{"formula": "ordered MoSe0.5Te1.5", "sg": "P-6m2", "case": "antimony-for-selenium substitution (Sb_{Se}), 1 of 6 replaced", "xc": "rev-vdW-DF2", "energy of substitution [eV]": 1.4}
{"formula": "lead cadmium telluride PbCdTe2", "sg": "R-3m", "case": "(11-20) slab, 8.8 Å thick film", "xc": "DFT-PBE", "electron affinity χ [eV]": 4.2}
{"formula": "zabuyelite (Li2CO3)", "case": "(001) slab, 8.7 Å thick film", "expt.": "bulk Li2CO3 (C2/c): optical gap 7.5 eV (roughly, between 7.1 and 7.6 eV by the onset's assumed shape, at 295 K, by reflection electron energy loss spectroscopy)", "xc": "DFT (r2SCAN)", "computed minimum direct band gap [eV]": 5.930}
{"formula": "KNaSe", "sg": "F-43m", "case": "(110) surface, 12.9 Å film", "xc": "DFT (r2SCAN)", "specific surface energy [J/m^2]": 0.3}